NiFe, thin film exposing the (101) face, roughly 10 Å in thickness, a {111} face of the cubic parent, outermost iron substituted with manganese by DFT (PBE) → theoretical band gap 0.0 eV
WS2, two-dimensional structure by hybrid DFT (HSE06) → theoretical band gap 2.5 eV
wurtzite GaAs (10-10) surface, slab thickness = 13.9 Å by PBE0@PBE → theoretical band gap 2.1 eV; vs experiment: GaAs (phase not stated): band gap 1.43 eV (low-temperature grown)
Ga2TeSe (R3m), sheet, 3 layers by HSE06@PBE → theoretical band gap 1.1 eV; vs experiment: GaTe0.5Se0.5 (alloy, monoclinic, C2/m): band gap 1.8 eV (nanostructure, photoluminescence)
SnPtS4 (C2/m), two-dimensional structure, 1L by HSE06@PBE → theoretical band gap 2.1 eV
MgPbSSe (11-20) surface (R3m), slab thickness = 8.1 Å by hybrid DFT (HSE06) → theoretical band gap 2.7 eV
Bi2S3 (R-3m), sheet, 1 layer by rev-vdW-DF2 → theoretical band gap 1.1 eV; vs experiment: bulk Bi2S3 (orthorhombic, Pnma): band gap 1.3 eV
ScInSi2O7 (C2) by hybrid DFT (HSE06) → theoretical band gap 5.2 eV
WMoO6 (Pm) by rev-vdW-DF2 → theoretical band gap 1.4 eV
SnGeSe2 (Pmc21), sheet, 2 layers by HSE06@PBE → theoretical band gap 1.3 eV
InGaO3 (R-3) by DFT (PBE) → theoretical band gap 1.8 eV; vs experiment: InGaO3 (β-Ga2O3 type, C2/m): band gap 3.3 eV (approximate)
hexagonal GaTe (P63/mmc), sheet, 2 layers by rev-vdW-DF2 → theoretical band gap 0.8 eV; vs experiment: GaTe (P63/mmc): smallest direct gap 1.45 eV (film, optical transmission)
nordenskiöldine (CaB2SnO6) by HSE06@PBE → theoretical band gap 5.8 eV
BiSbSe2Te (R3m) by HSE06@PBE → theoretical band gap 1.0 eV; vs experiment: BiSbSe2Te (alloy, R-3m): band gap 0.26 eV (5 K, onset of infrared transmittance)
NbMo2 (10-10) surface (P-3m1), slab thickness = 7.9 Å by WC → theoretical band gap 0.0 eV
InAlP2 (Pmc21), (010) surface, 13.8 Å film by HSE06@PBE (remark: doubtful: the step to a band edge, which was taken from another method's bands, may not hold here) → theoretical band gap 2.1 eV; vs experiment: Al0.5In0.5P (alloy, F-43m): smallest direct gap 2.61 eV (film, 6e+17 carriers per cm³, p-type cladding layer in laser structure, photoreflectance)
InW (Pm-3m) by DFT (r2SCAN) → theoretical band gap 0.0 eV
HfZrO4 (Pc) by DFT-LDA → theoretical band gap 3.8 eV
Ag2Ti2SiGe (100) surface (Pmn21), slab thickness = 5.7 Å by DFT (PBEsol) → theoretical band gap 0.0 eV
TiSSe (P3m1) by DFT (PBE) → theoretical band gap 0.0 eV
PdNi (100) surface (Pmmn), slab thickness = 8.1 Å by DFT (PBE) → theoretical band gap 0.0 eV
InS, two-dimensional structure by HSEsol → theoretical band gap 2.8 eV
ZnCdNi4O8 (I-4m2) by DFT (PBE) → theoretical band gap 0.0 eV
Cr2Cl3Br3 (R3), two-dimensional structure, 2 layers thick by MS2 → theoretical band gap 2.4 eV
InGaPAs, thin film exposing the (11-20) face, ≈8-Å-thick layer with the outermost As substituted by Sb, indices in the ordered crystal's lattice basis by HSE06@PBE → theoretical band gap 1.9 eV
PbSnSe2 (11-20) surface (R-3m), slab thickness = 6.4 Å by HSEsol → theoretical band gap 0.0 eV
Al6P4SbAs (Cm), (010) surface, 11.9 Å film by DFT (PBEsol) → theoretical band gap 0.6 eV
LiOH (P4/nmm), sheet, 2 layers by r²SCAN+D3(BJ) → theoretical band gap 4.7 eV
Ba2CdAs2 (100) surface (Cmc21), slab thickness = 4.6 Å by HSE06@PBE → theoretical band gap 1.6 eV
PbSnO2, two-dimensional structure by DFT (PBE) → theoretical band gap 2.4 eV
PtCuAl4 (101) surface (P4/mmm), slab thickness = 10.1 Å by DFT-LDA → theoretical band gap 0.0 eV
Cs2NaScI6 (110) surface (Fm-3m), slab thickness = 16.8 Å by DFT (PBEsol) → theoretical band gap 2.1 eV; vs experiment: bulk Cs2NaScI6 (Fm-3m): optical gap 3.1 eV (powder, diffuse reflectance)